Computed values

When chalcopyrite magnesium silicon arsenide [I-42d, no. 122] (-3% equibiaxial strain in (100)) is calculated with r²SCAN0, the computed direct band gap is 2.446 eV and the optical transition energy (median) is 5.824 eV. In experiments on unstrained MgSiAs2 (I-42d), the band gap is 1.83 eV.

We ran SCAN0 on zirconium tin sulfide (ZrSnS4) [P-4m2, no. 115] (-2% strain applied along the [001] axis) and found that its computed direct band gap is 2.742 eV.

We ran GGA-PBEsol on mercury cadmium telluride (HgCd3Te4) [R3m, no. 160] (remark: doubtful: the gap is so narrow that the bands may be crossed or inverted) and found that its computed direct band gap is 0.123 eV. Experimentally, Cd0.75Hg0.25Te (alloy, F-43m) has an optical gap of 1.03 eV (film, electrodeposited, annealed at 300 C, optical absorption).

We ran HSE on Hf3Fe4Sn intermetallic [R-3m, no. 166] and found that its computed direct band gap is 1.447 eV and its hole conductivity effective mass (directional harmonic mean) is 0.409 mₑ.

We ran HSE06+D3 on SbS2 [C2/m, no. 12] and found that its computed direct band gap is 2.053 eV and its hole conductivity effective mass (directional harmonic mean) is 0.491 mₑ.

We ran M05 on rubidium germanium chloride [Pmn2_1, no. 31] and found that its computed direct band gap is 5.527 eV. Experimentally, RbGeCl3 (P21/m) has an optical gap of 3.9 eV (powder, UV-visible absorption edge).

When RbKC2O2 [Cmcm, no. 63] (+1.5% strain applied along the [010] axis) is calculated with HSE, the computed direct band gap is 3.368 eV, the E(ε) − E(0) is 0.694 meV/atom and the uniaxial stress (tension positive) is 1.039 GPa.

When coesite (SiO2) [C2/c] is calculated with HSE, the computed direct band gap is 7.820 eV and the optical transition energy (median) is 15.59 eV. As measured, SiO2 (P42/mnm) has an optical gap of 8.75 eV (single crystal, 290 K, optical absorption threshold).

When rubidium magnesium arsenide (RbMgAs) [P4/nmm, no. 129] (at the lattice parameters of RbMgSb) is calculated with HSE, the computed direct band gap is 1.229 eV, the single-crystal elastic constant C11 is 37.61 GPa, the single-crystal elastic constant C12 is -0.09 GPa, the single-crystal elastic constant C13 is 0.74 GPa, the single-crystal elastic constant C33 is -3.22 GPa and the single-crystal elastic constant C44 is 9.61 GPa.

When Zn2Cd3S3Se2 [Imm2, no. 44] is calculated with GGA-PBEsol, the computed direct band gap is 0.871 eV.

We ran evGW0@r²SCAN on K2Pt4SeS5 [Cm] (on the lattice of Rb2Pt4SeS5) and found that its computed direct band gap is 2.334 eV.

When CH3Cl3Sn [Pnma, no. 62] (+1.2% [001]/[010] shear strain) is calculated with HSE06+D3(BJ), the computed direct band gap is 5.114 eV and the hole conductivity effective mass (directional harmonic mean) is 1.346 mₑ.

When cesium rubidium silver arsenide (CsRb2Ag3As2) [R-3m, no. 166] is calculated with vdW-DF-cx, the computed direct band gap is 1.498 eV.

We ran LDA on SnPtSSe3 [Pm, no. 6] and found that its computed direct band gap is 0.910 eV.

We ran rev-vdW-DF2 on TiMoSnS6 [R3] and found that its computed direct band gap is 0.293 eV.

We ran HSE06+D3 on He [Fm-3m] and found that its computed direct band gap is 20.92 eV.

When Al7PSb6 [I-4m2, no. 119] (+1.5% strain along [100], no Poisson relaxation) is calculated with r²SCANh, the computed direct band gap is 1.536 eV.

We ran HSE on RbKAg2Te2 [P-3m1] and found that its computed direct band gap is 1.303 eV.

When Ga2TeS [R3m, no. 160] (-1% strain applied along the [1-100] axis) is calculated with GW (G0W0@r²SCAN), the computed direct band gap is 1.704 eV.

When YbFCl [P4/nmm] (at 3 GPa) is calculated with HSE (remark: doubtful: two programs disagree under PBEsol; 4f levels left out), the computed direct band gap is 7.266 eV.

When carbon diselenide [Pa-3, no. 205] is calculated with rVV10, the computed direct band gap is 2.241 eV.

We ran r²SCAN+D3(BJ)-ATM on Cs3VTe4 [I-43m] and found that its computed direct band gap is 1.115 eV.

When zinc telluride [R3m, no. 160] is calculated with revTPSS, the computed direct band gap is 1.392 eV. Experimentally, ZnTe (F-43m) has a band gap of 2.3 eV (bulk).

When Mo3S3Se2Te [Cm, no. 8] is calculated with HSE06+D3(BJ), the computed direct band gap is 1.826 eV.